First-principles data

compound, space group, experiment, theory, result
AuCl₆Fe₂, No. 5, -, r²SCAN+U+rVV10, Fe–Cl nearest-neighbor distance 2.15 angstrom; Au–Cl nearest-neighbor distance 2.29 angstrom
MoTaW₂, No. 71, -, r²SCAN, lightness (L*) 79; CIE 1976 a* coordinate 1; CIE b* 2; chroma (C*_ab) 3
MoCr2Ir5, Fmm2, -, r²SCAN, Fermi-level density of states g(E_F) in the presence of SOC 0.58 per eV per atom
YRh6P4, P-6, -, r²SCAN, electronic DOS at the Fermi energy 0.39 per eV per atom
In₃Sc₄Zn, No. 123, -, r²SCAN, average QTAIM charge of Sc 1.31 e; average QTAIM charge of Zn -1.40 e; average QTAIM charge of In -1.29 e
Na₃Sc₂Te₆U, No. 12, -, r²SCAN+rVV10, average QTAIM charge of Na 0.85 e; average QTAIM charge of Sc 1.71 e; average QTAIM charge of U 1.71 e; average QTAIM charge of Te -1.28 e
Al₅HfMn₂, No. 139, -, r²SCAN, net spin moment 0.70 μB per atom
MgO₆Sr₂W, No. 225, -, r²SCAN, second-order elastic constant C11 264 GPa; second-order elastic constant C12 86.4 GPa; second-order elastic constant C44 96.7 GPa
CoAuS2, P63/mmc, -, r²SCAN, electron mass m* in the basal (ab) plane 0.72 m_e; m_e*[001] 0.40 m_e
Ba₃Pd₄Zn₂, No. 12, -, r²SCAN, electronic DOS at the Fermi energy 0.45 per eV per atom
Ca₆N₅Ru, No. 63, -, r²SCAN, net spin moment 0.00 μB per atom
C15 Ir₂Zr, -, volume 16.61 Å³/atom (diffraction), r²SCAN, V/N 16.8 Å^3/atom
GaKRb₂Sb₂, No. 72, -, HSE06, calculated minimum vertical gap between the valence and conduction bands 1.39 eV; calculated band gap including spin-orbit coupling 1.21 eV; calculated spin-orbit-corrected direct band-gap energy 1.21 eV
IrP₂RuY, No. 119, -, r²SCAN, real dielectric function ε_1(633 nm) 0.13; imaginary part of the dielectric function at 633 nm 19
Ba₄S₁₁Sb₂Si, No. 36, -, r²SCAN+rVV10, density ρ 4.15 g/cm^3
AuBaSn₂, No. 63, -, r²SCAN, heat of formation -0.59 eV/atom